{"formula": "zinc-blende iron mononitride", "sg": "F4̄3m, No. 216", "case": "(001) biaxial strain, ε = +0.5%", "xc": "PET-OMat-S (machine-learned potential)", "volume per atom [A^3/atom]": 9, "expt.": "unstrained FeN (F-43m): volume = 9.99 Å³/atom (diffraction)"}
{"formula": "θ-tantalum nitride", "sg": "P6̄m2, No. 187", "case": "(0001) biaxial strain, ε = -2%", "xc": "PBE", "volume per atom [A^3/atom]": 10, "expt.": "unstrained TaN (P-6m2): volume = 10.78 Å³/atom (diffraction)"}
{"formula": "cubic titanium dioxide", "sg": "Fd3̄m, No. 227", "xc": "PBEsol", "volume per atom [A^3/atom]": 24, "expt.": "TiO2 (P42/mnm): volume = 10.39 Å³/atom (diffraction)"}
{"formula": "trigonal InGa₅N₆ (indium gallium nitride)", "sg": "P31m, No. 157", "case": "(101̄0) biaxial strain, ε = -1%", "xc": "GFN1-xTB (tight binding)", "volume per atom [A^3/atom]": 13}